DFT-r2SCAN predicts that N substituting for C in Nb2CSn MAX phase (P63/mmc) (12.5% N) has a lattice constant a of 3.271 Å, a lattice constant c of 13.71 Å, a mean distance from the doped site to its 6 nearest neighbours of 2.190 Å and a change in volume per atom of -0.144 %.
DFT-PBEsol predicts that the (100) surface of matlockite-type BaFI (thickness t = 6.9 Å) has an electron affinity of 1.6 eV.
HSEsol predicts that the (0001) surface of ilmenite TiFeO3 (R-3) (9.2 Å film) has a magnetic moment of 0.8 μB per atom.
DFT-r2SCAN gives tin-site antimony (Sb_Sn) (site 3 of 4) in Sn4AgAuPd4 (Pm) (25% Sb substitution) a density of states within about 0.4 eV of the Fermi level of 0.302 states/eV per atom.
DFT-PBEsol gives Rh2P (Fm-3m) a volume of 14 Å³ per atom. Measurements on it find a volume of 13.85 Å³/atom (diffraction).
DFT-PBE predicts that ordered Sc4.5Al4.5SN8 (P31m) (dopants on mutually distant sites) has a net spin moment of the cell of 1.999 μB, a largest spin moment on one atom of 0.193 μB and an interaction energy of the pair (negative for attraction) of -0.199 eV.
PBEsol+D3 predicts that the (100) surface of rutile MgF2 (P42/mnm) (thickness t = 11.7 Å) has an electron affinity of 2.9 eV.
DFT-r2SCAN gives the (111) surface of VPt3 (Pm-3m) (11.3 Å film) a surface energy of 1.9 J/m².
PBE+D4 predicts that the (11-20) surface of EuGe2-type CaSi2 (P-3m1) (7.8 Å film) has a density of states within about 0.2 eV of the Fermi level of 0.329 states/eV per atom.
DFT-PBE predicts that ordered PtGe0.5Si0.5 (Pmn21) has a volume of 16 Å³ per atom.
optB88-vdW predicts that GaAl4As4Sb (R3m) (remark: doubtful: it includes the strain energy of another functional's geometry) has a formation energy of -0.5 eV per atom.
PET-OMAD-S (machine-learned potential) gives TaW2 (Fmmm) a formation energy of 0.0 eV per atom.
DFT-r2SCAN gives Ga substituting for Al (site 1 of 3) in HfAl3 (C2/m) (1 in 24) a density of states within about 0.4 eV of the Fermi level of 0.247 states/eV per atom.
revPBE gives the (010) surface of GaIn2P2As (Imm2) (thickness t = 8.2 Å) an ionization energy of 4.9 eV.
PBE0@PBE predicts that Sb4SeS5 (Cm) has a computed smallest direct gap of 0.756 eV.
PW91 predicts that HfSi (P63/mmc) (remark: doubtful) has a density of states within about 0.2 eV of the Fermi level of 0.298 states/eV per atom and a mean Fermi velocity of 4.718 10⁵ m/s.
TPSS gives NbFeBa2O6 (Pmm2) (remark: not the ground state) a density of states within about 0.4 eV of the Fermi level of 0.205 states/eV per atom, a spin polarisation near the Fermi level of -38.64 % and a largest spin moment on one atom of 3.528 μB.
DFT-PBE predicts that the (11-20) surface of Rh2Ir (P-3m1) (thickness t = 6.8 Å) has a work function of 4.6 eV.
DFT-PBEsol predicts that the (100) surface of MnYSi (P4/nmm) (thickness t = 5.8 Å) has a mean distance to the nearest neighbour of 2.520 Å, a distance between the film's outermost nuclei of 3.978 Å and a shortest distance between two atoms of 2.346 Å.
DFT-PBEsol predicts that a slab cut parallel to the (001) plane of Co2Fe (film thickness ca. 8 Å, {0001} surface in the underlying hexagonal setting) has a magnetic moment of 1.9 μB per atom.
AM05 gives a neutral Cu-on-Sb antisite (4-fold site) in LaCuSb2 (P4/nmm) (32-atom cell, from the pure elements) (remark: doubtful: it includes the strain energy of another functional's geometry) a formation energy of 2.1 eV.
DFT-PBE predicts that the (10-10) surface of 2H-GaAs (thickness t = 13.9 Å) has an ionization energy of 4.8 eV. Experimentally, GaAs (F-43m) has an ionisation energy of 5.56 eV.
DFT-PBEsol gives the (100) surface of FeTeS (Pmn21) (3.6 Å film) (remark: doubtful) a work function of 4.8 eV.
DFT-r2SCAN gives the (010) surface of SnCuAg2 (Pm) (thickness t = 20.6 Å) (remark: doubtful: it includes the strain energy of another functional's geometry) a surface energy of 0.7 J/m².
revPBE predicts that platinum-site antimony (Sb_Pt) in CuPtAsS2 (Cmc21) (substituted fraction x = 1/6) has a density of states within about 0.4 eV of the Fermi level of 0.222 states/eV per atom.
HSE06@PBE predicts that the (010) surface of TaGaO4 (Pmc21) (thickness t = 15.0 Å) has a computed smallest direct gap of 4.688 eV.
DFT-PBEsol predicts that ordered Sc0.5Al0.5N (P4/mmm) has a computed smallest direct gap of 0.621 eV.
PW91 gives Bi2O2Se (I4/mmm) a computed band gap of 0.5 eV.
DFT-PBEsol predicts that ordered Sn0.2Si0.8C (P3m1) (remark: doubtful: it includes the strain energy of another functional's geometry) has a formation energy of 0.1 eV per atom.
DFT (LDA) gives a 2D form of rhombohedral WS2 (5L) a cleavage energy of 0.2 J/m².
optB88-vdW gives a neutral vacant barium site (Vac_Ba) in TiNbBa2O6 (P4/mmm) (supercell size: 30 atoms) a density of states within about 0.4 eV of the Fermi level of 0.114 states/eV per atom.
DFT-PBEsol predicts that a 2D form of MoS2 has a lattice constant a of 3.140 Å and a height between the outermost atoms of 3.117 Å.